ordered Cs₂Mo₀.₅W₀.₅O₂S₂ (space group C2) | SevenNet-l3i5 (machine-learned potential) | volume: 33 Å³ per atom
Au2Sb (space group Fm-3m) | DFT-r2SCAN | volume: 23 Å³ per atom
ZnTe (space group P3m1) | Stillinger-Weber (force field) | volume: 28 Å³ per atom [experiment: ZnTe (F-43m): volume = 28.22 Å³/atom (diffraction)]
B1 ScP | PET-OMat-S (machine-learned potential) | volume: 19 Å³ per atom [experiment: volume = 18.74 Å³/atom (diffraction)]
ordered CaCuSb₀.₂₅As₀.₇₅ (space group I4mm) | DFT-PBEsol | volume: 20 Å³ per atom
RuW₂Ta₃ (space group Cmm2) | HISS | volume: 16 Å³ per atom
HgAu₂SiS₄ (space group I4̄2m) | HISS+SOC | volume: 22 Å³ per atom
AlRuHf₄ (space group I422) | AM05 | volume: 19 Å³ per atom
BiLi₂NaBr₆ (space group R3̄), (0001) in-plane biaxial strain of +2.25% | PBEsol+D3 | volume: 28 Å³ per atom
LuFrS₂ (space group P6₃/mmc) | DFT-r2SCAN | volume: 29 Å³ per atom
HfTiAu2 (space group P4mm), at 5 GPa | mBEEF | volume: 17 Å³ per atom
SrLaZn3In (space group P3m1) | vdW-DF2 | volume: 28 Å³ per atom
CoMnLaGe₂ (space group I4̄m2) | DFT-HSE06 (remark: doubtful) | volume: 19 Å³ per atom
HfTiS4 (space group P-3m1), +3.6% biaxial strain in the (0001) plane | SCAN+rVV10 | volume: 22 Å³ per atom
CoPSe (space group P2₁3) | DFT-PBEsol | volume: 14 Å³ per atom
CuPt₂Hf (space group P4/mmm) | DFT-PBEsol | volume: 15 Å³ per atom
W3S5Te (space group Cm) | rVV10 | volume: 20 Å³ per atom
TiMoWC₃ (space group P6̄) | DFT-HSE06 | volume: 10 Å³ per atom
BaF₂ (space group P6₃/mmc) | DFT-r2SCAN | volume: 17 Å³ per atom [experiment: BaF2 (Fm-3m): volume = 19.86 Å³/atom (diffraction)]
ordered In₀.₅Al₀.₅P (space group R3m), (112̄0) in-plane biaxial strain of +2% | GFN1-xTB (tight binding) | volume: 24 Å³ per atom
Au₂Mg₂Ca (space group I4/mmm) | rMS-RPBEl | volume: 23 Å³ per atom
ordered PbZnS₁.₅Te₀.₅ (space group R3m) | DFT (LDA) | volume: 26 Å³ per atom
CoW (space group Pmma) | HISS | volume: 13 Å³ per atom
NiIr₅ (space group P4/mmm), (110) in-plane biaxial strain of -2% | HSE12 | volume: 13 Å³ per atom
Mg2HgSeTe2 (space group Cm) | HSE12s | volume: 32 Å³ per atom
Al2B2SbAs3 (space group Cm) | HISS | volume: 19 Å³ per atom
KHF₂ (space group R3̄m) | DFT-PBEsol | volume: 17 Å³ per atom [experiment: KHF2 (I4/mcm): volume = 13.68 Å³/atom (diffraction)]
Ni₄Mn₃Co (space group P4/mmm), uniaxial [110] strain of +0.8% | DFT-PBEsol (remark: not the ground state) | volume: 11 Å³ per atom
GeS₂ (space group I4̄2d) | DFT-r2SCAN | volume: 24 Å³ per atom [experiment: volume = 22.88 Å³/atom (diffraction)]
GeSb2Se2Te2 (space group R-3m), +1% biaxial strain in the (10-10) plane | DFT (LDA) | volume: 26 Å³ per atom
YHgOSe (space group C2) | WC | volume: 20 Å³ per atom
GaZr₄C₂S (space group P6̄m2) | DFT-PBEsol | volume: 16 Å³ per atom